{"compound": "RbCr5S8", "space_group": "C2/m", "system": "+0.5% biaxial strain in the (001) plane", "method": "HSE06", "total magnetic moment per atom [μB per atom]": 1.07}
{"compound": "InAu2Sb", "space_group": "P4/mmm", "system": "+0.5% uniaxial strain along [100]", "method": "r2SCAN", "mean atomic volume [Å3/atom]": 23.0}
{"compound": "Zr2HfS2Se4", "space_group": "P3m1", "system": "+1.5% biaxial strain in the (0001) plane", "method": "vdW-DF-cx", "computed Eg (direct) [eV]": 1.037}
{"compound": "CsCl-type InY", "measured": "volume 27.65 Å³/atom (diffraction)", "method": "PBEsol", "mean atomic volume [Å3/atom]": 25.3}